ordered Mg0.5Zn0.5Br2 (Cmmm) was studied in B3LYP, where its calculated smallest direct gap equals 3.693 eV.
AlN (P-6m2) was studied in optB88-vdW, where its calculated band gap equals 1.96 eV. Measurements on AlN (adamantine, P63mc) find a band gap of 6.2 eV (300 K).
Cu3AuAs2 (P-4m2) was studied in MACE-MPA-0 (machine-learned potential), where its formation energy equals 0.09 eV per atom.
Within B3LYP, ordered Cd0.2Mg0.8O (I-4m2) (ε_biax = -1.6% in the (001) plane) is found to have a calculated smallest direct gap of 3.746 eV.
Within DFT (LDA), ordered In0.75Al0.25As (Cm) (+1.5% [001]/[010] shear strain) is found to have a mean distance to the nearest neighbour of 2.516 Å, a shortest distance from As to its first shell of neighbours of 2.437 Å and a longest distance from As to its first shell of neighbours of 2.628 Å.
Within EAM (force field), Ag5Au3 (Pm) is found to have a volume of 17.0 Å³ per atom.
Within DFT (PBEsol), TiCrLiO4 (Imma) (ε_biax = +2.4% in the (010) plane) is found to have a lattice constant a of 5.920 Å, a lattice constant b of 5.828 Å, a lattice constant c of 8.419 Å, a density of 3.905 g/cm³, a mean distance to the nearest neighbour of 1.976 Å and a shortest distance from Cr to its first shell of neighbours of 1.988 Å.
Within DFT (LDA), TiP (Fm-3m) is found to have an elastic constant C44 of 61.65 GPa, a Poisson's ratio (Hill average) of 0.247, a longitudinal speed of sound in a polycrystal of 7.877 km/s, a transverse speed of sound in a polycrystal of 4.563 km/s and an elastic Debye temperature of 615.9 K.
Within HSEsol, ordered Sc0.5Ga0.5N (P-4m2) is found to have a calculated smallest direct gap of 4.013 eV.
An atomically thin sheet of HfTe2 (+2% in-plane biaxial strain) was studied in DFT (PBE), where its lowest optical phonon at the zone centre (negative if imaginary) equals 80.51 cm⁻¹.
NiMgH2 (P4/mmm) (ε_biax = +1% in the (001) plane) was studied in DFT (PBE), where its density of states within about 0.2 eV of the Fermi level equals 0.178 states/eV per atom, its mean Fermi velocity equals 7.609 10⁵ m/s and its mean in-plane stress, positive in tension equals 2.224 GPa.
Within PET-OMat-S+D3(BJ) (machine-learned potential), VTaO5 (Pnma) is found to have a volume of 16.9 Å³ per atom. In the lab, it shows a volume of 16.19 Å³/atom (diffraction).